crystal  space group  system  theory  remark  calculated smallest direct gap [eV]  lab value
trigonal HfSnS2Se2  P3m1, No. 156  -  DFT-PBE  -  1.252  -
half-Heusler TaFeSb  F-43m  -  DFT-PBEsol  -  1.533  -
trigonal ordered Mg0.5Zn0.5Se  P3m1, No. 156  -  HSE06@PBE  -  2.638  -
hexagonal ordered W0.5Mo0.5Se2  P-6m2, No. 187  -2.4% biaxial strain parallel to (0001)  HSE06@PBE  doubtful: the step to a band edge, which was taken from another method's bands, may not hold here  2.216  unstrained W0.5Mo0.5Se2 (alloy, P63/mmc): smallest direct gap = 1.56 eV (optical absorption at room temperature)
orthorhombic titanium orthosilicate  Cmmm, No. 65  -  HSEsol  -  2.588  -
trigonal ordered In0.25Sc0.25Al0.5N  P3m1, No. 156  at 9 gigapascals  WC  -  1.677  -
hexagonal La3AgSiS7  P63, No. 173  uniaxial strain ε = -2.25% along [0001]  DFT-HSE06  -  2.931  -
tetragonal ordered Mg0.5Zn0.5Cl2  P-4m2, No. 115  uniaxial strain ε = +2% along [110]  HSE06@PBE  -  5.599  -